Formula & Symmetry & Case & Functional & Remark & Volume [Å³/atom] & expt. \\
\hline
ordered Cd$_{0.5}$Hg$_{0.5}$Se & P3m1 & uniaxial strain ε = +1.2% along [1$\bar{1}$00] & PET-OMAD-S (machine-learned potential) & - & 29 & - \\
LiAgB$_{2}$Si$_{2}$ & P$\bar{3}$m1 & under 3 GPa & WC & - & 13 & - \\
ordered GaAs$_{0.75}$P$_{0.25}$ & P$\bar{4}$3m & - & DFT-PBE & - & 23 & - \\
FeSi (iron silicide) & Fm$\bar{3}$m & - & DFT-r2SCAN & not the ground state; doubtful & 14 & - \\
In6Se & R-3m & - & DFT-r2SCAN & - & 34 & - \\
Cu$_{2}$CoSnSe$_{4}$ (copper cobalt tin selenide) & Fmm2 & under 1.5 GPa & DFT-PBEsol & - & 21 & Cu2CoSnSe4 (I-42m) at ambient pressure: volume = 22.72 Å³/atom (diffraction) \\
ZnCdAl intermetallic & P4mm & - & DFT-PBEsol & - & 18 & - \\
AsInP$_{2}$ & Cm & - & DFT-PBEsol & - & 21 & - \\
ordered Ta$_{0.5}$Nb$_{0.5}$N & P$\bar{6}$m2 & (11$\bar{2}$0) plane strained biaxially by +3% & DFT-PBE & - & 11 & - \\
KWO$_{3}$ (potassium tungsten oxide) & Pm$\bar{3}$m & - & DFT-PBEsol & - & 12 & - \\
ordered PbTi$_{0.5}$Hf$_{0.5}$O$_{3}$ & Amm2 & - & MACE-MPA-0+D3(BJ) (machine-learned potential) & - & 14 & - \\
ordered Ge$_{0.2}$Si$_{0.8}$C & P3m1 & - & PET-MAD-S 1.6 (machine-learned potential) & - & 11 & - \\
NiCO3 & R-3c & - & DFT-PBE & not the ground state & 9 & volume = 8.98 Å³/atom (diffraction) \\
ordered In$_{0.5}$Ga$_{0.5}$N & P3m1 & - & MACE-MPA-0 (machine-learned potential) & - & 14 & - \\
BaPbZr2O6 & Pmm2 & +1% uniaxial strain along [001] & PET-OMat-S (machine-learned potential) & - & 15 & - \\
CsCl-type LuHg & Pm-3m & - & MACE-MPA-0 (machine-learned potential) & - & 24 & volume = 23.46 Å³/atom (diffraction) \\
SnTiC$_{2}$ (tin titanium carbide) & R$\bar{3}$m & under 3 GPa & DFT-PBE & - & 12 & - \\
MgFBr & P6$_{3}$/mmc & uniaxial strain ε = -1.2% along [1$\bar{1}$00] & CHGNet 0.3.0 (machine-learned potential) & - & 23 & - \\
MnCoPdNi intermetallic & Pmm2 & (010) plane strained biaxially by -1% & DFT-PBEsol & - & 12 & - \\
Hf$_{4}$ZnSi (hafnium zinc silicide) & I422 & - & DFT-PBE & - & 19 & - \\
Pt$_{4}$NiAl$_{5}$ intermetallic & P3m1 & - & SevenNet-l3i5 (machine-learned potential) & - & 17 & - \\
ordered Mg$_{0.25}$Zn$_{0.75}$S & Pmm2 & - & DFT (LDA) & - & 20 & - \\
Ti$_{2}$Mo$_{2}$CN & Imm2 & (100) plane strained biaxially by -0.8% & DFT-PBEsol & - & 12 & - \\
SnMgGe$_{2}$N$_{4}$ & Cm & (001) plane strained biaxially by +1.2% & PET-MAD-S 1.6+D3(BJ) (machine-learned potential) & - & 13 & - \\